formula	space group	system	method	remark	result	experimental value
alpha-cobalt sulfate	-	-	PBEsol+U	-	largest single-site spin moment (m_max) 2.751 μB	ordered moment 3.3 μB (CrVO4 type, for Co)
S₄VZr	Pc, No. 7	ferromagnetic	B3LYP	-	largest single-site spin moment (m_max) 1.258 μB	-
F₄FeMg	Cmmm, No. 65	uniaxial [001] strain of -2.25%	PBEsol	-	largest single-site spin moment (m_max) 3.578 μB; E_strained − E_unstrained 1.935 meV atom⁻¹; σ_uniaxial (tensile > 0) -2.122 GPa	-
F₉Mn₂Rb₃	P6₃/mmc, No. 194	-	PBE+U	-	largest single-site spin moment (m_max) 3.950 μB	-
ScBi2FeO6	R3	+2% biaxial strain in the (0001) plane	LDA	not the ground state	largest single-site spin moment (m_max) 4.079 μB	-
MgCoIr3O8	P63mc	-	PBE+U	-	largest single-site spin moment (m_max) 2.660 μB	-
BaMoP2O8	C2/m	-	PBEsol+U	-	largest single-site spin moment (m_max) 1.623 μB	ordered moment 1.42 μB (for Mo, with a calculated covalent form factor, at 1.5 K, by neutron diffraction, on a powder)
Ba₂NbO₆V	P4/mmm, No. 123	-	r2SCAN	doubtful	largest single-site spin moment (m_max) 1.378 μB	-